First-principles data

KTaO3 [Cmmm], neutral O vacancy (site 2 of 3), 40-atom cell by M05-2X (remark: doubtful: the moment doesn't fit the electron count, so bands are partly filled on this k-mesh) => calculated widest gap near the Fermi level 3.376 eV, calculated gap between filled and empty levels 0.000 eV, net spin moment of the cell 1 μB, largest spin moment on one atom 0.124 μB [observed: undoped KTaO3 (Pm-3m): band gap 3.6 eV (powder, diffuse reflectance absorption spectroscopy)]
MgSnO$_2$ [Aem2] by HSE06+D3(BJ) => calculated widest gap near the Fermi level 2.076 eV, calculated gap between filled and empty levels 2.076 eV